Calculated properties

Q: What does HSE06 give for TaLi3O4 (space group I-43m)?
A: The calculated band gap is 6.08 eV.
Experiment gives TaLi3O4 (alloy, Fm-3m) a band gap of 4.65 eV.

Q: What does PET-OMat-S (machine-learned potential) give for TiMn2ZnO6 (space group R3)?
A: The C44 is 43.51 GPa, the isotropic Poisson ratio (VRH) is 0.306, the aggregate compressional wave velocity V_P is 6.718 km s⁻¹, the transverse sound velocity v_t of the polycrystalline aggregate is 3.552 km s⁻¹ and the Debye temperature Θ_D from the average sound velocity is 535.1 K.